Crystal & Space group & measured & Theory & Remark & Result \\
\hline
Yb₂SiO₄ & Fddd & - & r2SCAN & - & V/N 13.3 Å³/atom \\
Cs₂ReCl₂F₄ & C2/m & - & r2SCAN+rVV10 & - & density 4.94 g/cm^3; E_hull (compound itself excluded from the hull) 49 meV/atom; cohesive energy 4.16 eV per atom \\
Li₂H₂SeS & Pmc2₁ & - & HSE06 & - & theoretical E_g 4.15 eV \\
RbV₂O₅ & P1 & - & r2SCAN+U & - & V/N 17.3 Å³/atom \\
BiBO₃ & R3m & - & HSE06+D3 & - & net spin moment 0.00 Bohr magnetons per atom \\
Ba₂In₄Ga₂S₁₁ & P1 & - & r2SCAN+rVV10 & - & V/N 25.2 Å³/atom \\
RbMn4AsSe3 & Amm2 & - & r2SCAN & - & V/N 28.6 Å³/atom \\
Tm2Lu4S9 & P1 & - & HSE06 & 4f levels left out & theoretical E_g 2.90 eV \\
BaGdI5 & C2/c & - & r2SCAN+rVV10 & - & formation energy from the elements -1.70 eV per atom \\
LiMgAlO₃ & C2/m & - & r2SCAN & - & V/N 8.3 Å³/atom \\
LiOH & P4/nmm & - & HSE06 & - & theoretical E_g 5.94 eV \\
monoclinic wolframite-type CuWO₄ & - & CuWO4 (P-1): volume 11.10 Å³/atom (diffraction) & r2SCAN & - & V/N 10.9 Å³/atom \\